With DFT-PBEsol, we obtain for monoclinic Ta2Mo3 (space group C2/m) a volume of 16.2 Å³ per atom.
Calculations on orthorhombic Sc8AsP5Se2 (space group Immm) with DFT-HSE06 yield a volume of 19.2 Å³ per atom.
Calculations on chalcopyrite ZnSiAs2 (space group I-42d) (+3.6% uniaxial strain along [001]) with DFT-PBEsol yield a volume of 21.7 Å³ per atom.
Calculations on C2N2Te (space group Cmce) (at 4.5 GPa) with r²SCAN+D3(BJ) yield a volume of 17.3 Å³ per atom.
Calculations on rhombohedral CdIn2SiO6 (space group R3) (R3 chemical order, 62% hetero-pairs) with DFT-r2SCAN yield a volume of 11.2 Å³ per atom.
With DFT (LDA), we obtain for tetragonal Pt3In (space group I4/mmm) a volume of 15.8 Å³ per atom. Experiment gives Pt3In (Pm-3m) a volume of 15.86 Å³/atom (diffraction).
With DFT-r2SCAN, we obtain for CoPtAs (space group P4/nmm) a volume of 13.8 Å³ per atom.
With vdW-DF-cx, we obtain for MgSe (space group R-3m) a volume of 29.8 Å³ per atom.
With rigid-ion Morse (force field), we obtain for orthorhombic calcium scandium oxide (CaSc2O4) (space group Pnma) (at 10 GPa) a volume of 11.3 Å³ per atom. Experimentally, CaSc2O4 (Pnma) at ambient pressure has a volume of 12.20 Å³/atom (diffraction).
Calculations on trigonal SrOsFeO6 (space group P-31m) with DFT-PBEsol (remark: not the ground state) yield a volume of 13.2 Å³ per atom.
With DFT-r2SCAN, we obtain for Sn3PbTe4 (space group Pm-3m) (at 3 GPa) a volume of 31.0 Å³ per atom.
With DFT-r2SCAN, we obtain for tetragonal Ti3HfCN3 (space group P4/mmm) (uniaxially strained by +3% along [110]) a volume of 10.4 Å³ per atom.
With DFT-r2SCAN, we obtain for orthorhombic lead zirconium oxide (PbZrO3) (space group Amm2) (uniaxially strained by +1.5% along [001]) a volume of 14.8 Å³ per atom. Experimentally, unstrained PbZrO3 (Amm2) has a volume of 14.36 Å³/atom (diffraction).
Calculations on Cu2LaYS4 (space group I-4m2) with PET-MAD-S 1.6 (machine-learned potential) yield a volume of 20.6 Å³ per atom.
With DFT-r2SCAN, we obtain for monoclinic strontium copper tungstate (Sr2CuWO6) (space group C2/m) a volume of 12.6 Å³ per atom. In experiments on Sr2CuWO6 (I4/m), the volume is 12.40 Å³/atom (diffraction).
Calculations on Hf4VSSe9 (space group P3m1) with HSE06+D3(BJ) yield a volume of 22.5 Å³ per atom.